[GLLB-SC] In1 P1 S4 (I-4): harmonic average of the effective mass of holes over crystal directions = 1.007 m0
[GFN1-xTB (tight binding)] tetragonal AgI (P4/nmm), +3% biaxial strain in the (001) plane (remark: doubtful: it relaxed to a cell whose proportions differ from the given one's by over 8%): calculated Eg^dir = 2.885 eV [measured: unstrained AgI (P63mc): band gap = 2.8 eV]
[PET-MAD-S 1.6+D3(BJ) (machine-learned potential)] Al4Se3S (P3m1): elastic stiffness c44 = 7.83 GPa
[PBEsol+U] Ni1 O1 (R-3m): me* = 0.29 m0